Calculated properties

We ran r²SCAN on ordered Zr0.25Hf0.75C (Pmmm) and found that its intrinsic resistivity at 300 K is 15.0 μΩ cm.
When zinc-blende cadmium(II) selenide (F-43m) (+2.4% biaxial strain in the (110) plane) is calculated with PBEsol+D3(BJ), the mean atomic volume is 27.8 Å³ per atom. Measurements on unstrained CdSe (P63mc) find a volume of 28.05 Å³/atom (diffraction).
When MgGa2GeN4 (Pm) is calculated with PBEsol, the hole effective mass (harmonic mean over directions) is 1.248 m0, the isotropic shear modulus μ (Hill approximation) is 91.76 GPa, the Young's modulus (Voigt–Reuss–Hill average) is 233.1 GPa, the Poisson's ratio (Voigt–Reuss–Hill average) is 0.270 and the longitudinal wave velocity of the polycrystalline aggregate is 7.458 km s⁻¹.
When RuPtGeSi (Pmc21) is calculated with LDA (remark: doubtful: it includes the strain energy of another functional's geometry), the enthalpy of formation is -0.55 eV per atom.
We ran r²SCAN on Rh5Pb (R32) (remark: without LO-TO splitting) and found that its top zone-centre optical mode is 203 cm^-1.
When CdZnSeTe (Cc) is calculated with Stillinger-Weber (force field), the mean atomic volume is 28.0 Å³ per atom.
We ran optPBE-vdW on BaPdIn2 (Cmcm) and found that its DOS within ~0.2 eV of EF is 0.682 states/eV per atom.
When NaRuF6 (R-3) (-0.5% biaxial strain in the (0001) plane) is calculated with PET-OMat-S (machine-learned potential) (remark: doubtful: it relaxed to a cell whose proportions differ from the given one's by over 8%; without LO-TO splitting), the top zone-centre optical mode is 633 cm^-1.
We ran PBEsol on ordered Mg3Al0.5In0.5 (P4/mmm) and found that its softest optical mode frequency at q = 0 (negative if unstable) is 88.46 cm^-1.
We ran r²SCAN+rVV10 on BeCu2SiTe4 (I-42m) and found that its mean atomic volume is 24.8 Å³ per atom.
We ran SOGGA11 on Ba2AuP (Fm-3m) and found that its mean atomic volume is 31.3 Å³ per atom.
We ran r²SCAN on PbCd3TeSSe2 (Cm) (on the lattice of PbZn3TeSSe2) and found that its average nearest-neighbour interatomic distance is 2.582 Å and its ⟨dNN⟩ (Cd site, 4-fold coordination) is 2.606 Å.
We ran LDA on CdPb2SeTe2 (I-4m2) and found that its softest optical mode frequency at q = 0 (negative if unstable) is -31.22 cm^-1.
We ran PBEsol on CaPdF5 (C2/c) and found that its softest optical mode frequency at q = 0 (negative if unstable) is 28.48 cm^-1.
We ran MACE-MPA-0 (machine-learned potential) on Hf2PbSiO8 (Cmm2) and found that its softest optical mode frequency at q = 0 (negative if unstable) is 69.03 cm^-1.
We ran r²SCAN on SrZnO2 (P3121) and found that its ε(0) is 14.3.
We ran r²SCAN on wurtzite magnesium telluride (-1% uniaxial strain along [11-20]) and found that its energy difference ΔE with respect to the unstrained lattice is 0.400 meV atom⁻¹ and its uniaxial stress (tension positive) is -0.379 GPa.
When MgCd6SeTe6 (R3m) is calculated with r²SCAN, the hole effective mass (harmonic mean over directions) is 0.275 m0.
When BeHg4Te5 (I-4) is calculated with r²SCAN+SOC, the enthalpy of formation is -0.26 eV per atom.
We ran PBEsol on Al2PAsO8 (Cmmm) (remark: without LO-TO splitting) and found that its top zone-centre optical mode is 864 cm^-1.
When wolframite-type indium orthovanadate (P2/c) (+3% biaxial strain in the (001) plane) is calculated with HSE06, the theoretical bandgap energy is 3.02 eV.
When V3CuN (Pm-3m) (on the lattice of Co3CuN) is calculated with PBEsol+SOC, the DOS within ~0.2 eV of EF is 0.881 states/eV per atom.
We ran HSE06+D3 on tetrachloroplumbane (I-42m) and found that its softest optical mode frequency at q = 0 (negative if unstable) is 49.18 cm^-1.
When Hf2AlN3 (Immm) is calculated with HSE06, the mean atomic volume is 10.6 Å³ per atom.